AlB5N6 [Amm2] by DFT (LDA) (remark: doubtful: it includes the strain energy of another functional's geometry) => formation energy -1.25 eV/atom
PbSiCl6 [P312], [11-20]–[0001] shear strain: +1.5% by PBEsol+D3 (remark: doubtful) => hole mass (harmonic mean over directions) 2.190 m_e
CdZnGeO4 [Pmc21], external pressure of 4 GPa by DFT (PBE) => lattice constant a 2.984 Å, lattice constant b 5.299 Å, lattice constant c 9.602 Å, density 6.878 g/cm³, mean distance to the nearest neighbour 1.992 Å, mean distance from the Ge site to its 6 nearest neighbours 1.946 Å
Ga3AlO6 [R3], +4.5% biaxial strain in the (0001) plane by DFT (PBE) => lattice constant a 5.226 Å, lattice constant c 13.14 Å, density 5.323 g/cm³, mean distance to the nearest neighbour 1.981 Å, shortest distance from Al to its first shell of neighbours 1.952 Å, longest distance from Al to its first shell of neighbours 2.023 Å
SnSiGe2 [P-4m2] by DFT (r2SCAN) => volume 24.7 Å³/atom
manganese platinum nickel germanide MnPtNiGe [F-43m] by DFT (PBEsol) => formation energy -0.23 eV/atom
Cu4In3AlO8 [P2/m], -1% uniaxial strain along [001] by DFT (r2SCAN) => theoretical smallest direct gap 0.986 eV
SnCO4 [C2], external pressure of 7.5 GPa by PET-MAD-S 1.6 (machine-learned potential) => volume 9.8 Å³/atom
WMoS2Se2 [P3m1], biaxially strained by +2.4% in the (0001) plane by LDA (VWN) (remark: doubtful: it includes the strain energy of another functional's geometry) => energy relative to the unstrained cell 29.16 meV/atom
niobium tungsten chromium nitride NbWCrN3 [P3m1] by DFT (r2SCAN) (remark: not the ground state; doubtful: the cells may be in different spin or electronic states, so their differences needn't come from the stated change) => volume 9.8 Å³/atom
manganese nickel phosphide MnNiP [P-62m] by MS2 => density of states within about 0.2 eV of the Fermi level 0.558 states/eV per atom, spin polarisation near the Fermi level -19.78 %, largest spin moment on one atom 2.639 μB
PbZrCSe [R3m] by rev-vdW-DF2 (remark: doubtful) => density of states within about 0.2 eV of the Fermi level 0.274 states/eV per atom
SnGeO2 [Cmc21] by rev-vdW-DF2 => formation energy -1.26 eV/atom
Mo4CoNi [R-3m] by DFT (PBE) (remark: doubtful) => largest spin moment on one atom 0.149 μB
cesium magnesium iodide CsMgI3 [P63/mmc] by DFT (LDA) => hole mass (harmonic mean over directions) 0.960 m_e
Ta2Nb2CN3 [P4/mmm] by revTPSS (remark: doubtful: it includes the strain energy of another functional's geometry) => formation energy -0.94 eV/atom
indium gallium antimonide InGa6Sb7 [Imm2], +0.75% axial strain in the [010] direction by DFT (PBEsol) => longest distance from Sb to its first shell of neighbours 2.811 Å, mean transverse strain -0.184 %
tungsten molybdenum boride WMoB4 [P-3m1], biaxially strained by +1.2% in the (0001) plane by DFT (PBEsol) => volume 9.2 Å³/atom
gadolinium nickel germanide GdNi5Ge [P63/mmc] by PBE+U => lattice constant a 4.822 Å, lattice constant c 18.91 Å
SiSn [P-6m2] by DFT (PBE) => lattice constant a 4.218 Å, lattice constant c 14.30 Å, density 4.424 g/cm³, mean distance to the nearest neighbour 2.574 Å
In2Al2NAs3 [Pm], -2.4% uniaxial strain along [100] by SevenNet-0 (machine-learned potential) => energy relative to the unstrained cell 1.255 meV/atom, uniaxial stress, positive in tension -0.723 GPa
HgMgSeTe [R3m] by DFT (PBEsol) => theoretical band gap 0.23 eV
Ta-Mo-W-Co compound Ta4MoWCo2 [P4/mmm], biaxially strained by +1.5% in the (110) plane by DFT (PBE) => theoretical band gap 0.00 eV
rock-salt EuS [Fm-3m] by PET-OMat-S (machine-learned potential) => volume 25.3 Å³/atom; vs measured: volume 26.58 Å³/atom (diffraction)